Computed values

WVSiN (space group Pmm2) by PBEsol => volume 12.0 Å³/atom
Ba₂Sc₂P₂N (space group I4/mmm) by HISS => calculated band gap 0.00 eV
TaPd₂Ni (space group P4/mmm), under biaxial strain of -1.2% in the (001) plane by HSE03 (remark: without LO-TO splitting) => highest zone-center phonon frequency 235 cm-1
CrTi2SiC4 (space group P3m1) by PET-OMat-S (machine-learned potential) => formation energy 0.00 eV/atom
SrLa₂CSn (space group P4/mmm) by HISS => density of states within about 0.4 eV of the Fermi level 0.159 states/eV per atom
KLaSrF6 (space group P3) by PET-MAD-S 1.6 (machine-learned potential) (remark: doubtful) => shear modulus (Hill average) 31.33 GPa, Young's modulus (Hill average) 81.78 GPa, elastic constant C11 107.5 GPa, elastic constant C12 50.66 GPa, elastic constant C13 46.58 GPa, elastic constant C33 127.9 GPa
CaRh₂TlSi (space group I4mm), under 5 GPa by PET-MAD-S 1.6 (machine-learned potential) => lowest optical phonon at the zone centre (negative if imaginary) 107.6 cm⁻¹
cesium silver bismuth bromide double perovskite, under biaxial strain of +1.5% in the (001) plane by r2SCAN (remark: without LO-TO splitting) => highest zone-center phonon frequency 171 cm-1; vs lab value: Cs2AgBiBr6 (Fm-3m): highest zone-centre phonon = 177 cm⁻¹ (by Raman spectroscopy, on a single crystal)
TiVAs (space group P4/nmm) by LDA => calculated band gap 0.00 eV
Ga5N2P2Sb (space group R3m) by PBEsol => volume 17.9 Å³/atom
BaPbW₂O₆ (space group Fm-3m) by r2SCAN+rVV10 => formation energy -2.17 eV/atom
ordered Mg₀.₅Hg₀.₅O (space group Pmmn) by HSE06 => calculated band gap 0.66 eV